ScAlB2N4 (Pm)
functional: DFT-PBEsol
calculated energy gap: 1.96 eV

CdHgS<sub>2</sub> (Cm, #8), +1% uniaxial strain along [100], other dimensions held
functional: AM05
orientationally averaged effective hole mass (harmonic average): 0.178 m_0
energy difference ΔE with respect to the unstrained lattice: 0.649 meV/atom
uniaxial stress (tension positive): 0.820 GPa

Nb<sub>6</sub>C<sub>5</sub> (C2/m, #12), on the lattice of Mo6C5
functional: WC
average DOS within approximately ±0.4 eV of the Fermi level: 0.323 states/eV per atom

rock-salt TiN
functional: DFT-PBE
volume per atom: 9.6 Å³ per atom
lab value: volume 9.51 Å³/atom (diffraction)

GeO2 (Pa-3), on the lattice of RuO2
functional: DFT (r2SCAN)
compression modulus: 176 GPa
lab value: unstrained GeO2 (rutile, P42/mnm): bulk modulus 258 GPa (K' assumed 7)

B2 NiAl (Pm-3m), +1.6% biaxial strain in the (110) plane
functional: DFT (r2SCAN)
lowest zone-center optical phonon frequency (negative if imaginary): 280.2 cm-1

InScGaAlO6 (R3)
functional: SCAN
calculated smallest direct gap: 3.700 eV

GaAl<sub>4</sub>P<sub>5</sub> (R3m, #160)
functional: PET-OMat-S (machine-learned potential)
lowest zone-center optical phonon frequency (negative if imaginary): 65.26 cm-1

PbSrTi<sub>2</sub>O<sub>6</sub> (I-42m, #121), on the lattice of PbSrSn2O6
functional: revPBE
remark: doubtful
orientationally averaged effective hole mass (harmonic average): 1.675 m_0

cubic PbZrO<sub>3</sub>, at 2 GPa
functional: PET-OMat-S (machine-learned potential)
lowest zone-center optical phonon frequency (negative if imaginary): -128.1 cm-1

Bi<sub>3</sub>TaO<sub>7</sub> (P-1, #2)
functional: DFT-PBE
volume per atom: 15.3 Å³ per atom

TiNiAl<sub>2</sub> (I4/mmm, #139), +4.5% uniaxial strain along [001], other dimensions held
functional: DFT-PBE
calculated energy gap: 0.00 eV

willemite-II Si<sub>3</sub>N<sub>4</sub>
functional: DFT (r2SCAN)
remark: doubtful: it includes the strain energy of another functional's geometry
relative energy vs. the P63/m polymorph: 97.56 meV/atom

KLaHf<sub>2</sub>O<sub>6</sub> (Amm2, #38), started as Amm2
functional: DFT-PBE
formation energy from the elements: -3.31 eV per atom

ScRuB (P-62m, #189)
functional: DFT-PBEsol
volume per atom: 12.6 Å³ per atom

Li<sub>3</sub>SbO<sub>4</sub> (I4/mmm, #139)
functional: DFT-PBEsol
remark: without LO-TO splitting
maximum zone-center phonon frequency (no LO-TO splitting): 702 cm-1

In<sub>2</sub>GaAlS<sub>5</sub>O (Cm, #8), -3.6% uniaxial strain along [010]
functional: DFT (r2SCAN)
remark: doubtful
orientationally averaged effective hole mass (harmonic average): 0.632 m_0

fluorite CdF<sub>2</sub>, -1.5% uniaxial strain along [110]
functional: DFT-PBEsol
energy difference ΔE with respect to the unstrained lattice: 0.767 meV/atom
uniaxial stress (tension positive): -1.096 GPa

W<sub>2</sub>Ti<sub>2</sub>Si<sub>3</sub>Ge (Pmm2, #25), +1% biaxial strain in the (010) plane
functional: DFT-PBEsol
largest Ti–ligand distance in the first coordination shell: 3.072 Å
ε<sub>⊥</sub> (normal to the (010) plane): -0.832 %

LaLuAl<sub>2</sub>O<sub>6</sub> (I-42m, #121)
functional: DFT (r2SCAN)
volume per atom: 10.4 Å³ per atom

Gd2SbO2 (I4/mmm)
functional: LAK
volume per atom: 21.0 Å³ per atom

SnSi<sub>5</sub>C<sub>6</sub> (R3, #146), -2.25% uniaxial strain along [1-100]
functional: DFT-PBE
calculated smallest direct gap: 2.425 eV

EuCd<sub>2</sub>Sb<sub>2</sub> (P-3m1, #164), at 6 GPa
functional: DFT (r2SCAN)
remark: doubtful
average DOS within approximately ±0.2 eV of the Fermi level: 0.120 states/eV per atom
DOS spin polarization near E<sub>F</sub>: 81.32 %

BiAlO<sub>3</sub> (R3c, #161), on the lattice of BiFeO3
functional: DFT-PBEsol
calculated energy gap: 2.86 eV

Mo<sub>3</sub>Mn<sub>3</sub>B<sub>4</sub> (Pm, #6)
functional: DFT-PBE
highest spin moment of any atom: 1.890 Bohr magnetons

Co2Al (P-3m1)
functional: DFT-PBEsol
net magnetization: 0.67 μ_B/atom

Fe2Ni3 (P-3m1), -3% biaxial strain in the (0001) plane
functional: EAM (force field)
energy difference ΔE with respect to the unstrained lattice: 26.55 meV/atom
mean in-plane stress (negative in compression): -13.96 GPa

SnCuO<sub>2</sub> (P4/nmm, #129)
functional: DFT (LDA)
lowest zone-center optical phonon frequency (negative if imaginary): 19.46 cm-1

ScAlO<sub>3</sub> (R32, #155)
functional: DFT-PBE
volume per atom: 10.3 Å³ per atom
lab value: ScAlO3 (Pnma): volume 9.30 Å³/atom (283 K, diffraction)

ScInGaN3 (P3m1), -0.8% biaxial strain in the (10-10) plane
functional: hybrid DFT (HSE06)
calculated smallest direct gap: 3.053 eV

VRuO<sub>4</sub> (Cmmm, #65), +1.2% uniaxial strain along [001]
functional: DFT-PBE
largest V–ligand distance in the first coordination shell: 1.916 Å
average transverse strain: -0.374 %

GeSi<sub>11</sub> (Cm, #8), -0.8% biaxial strain in the (001) plane
functional: MACE-MPA-0 (machine-learned potential)
volume per atom: 20.6 Å³ per atom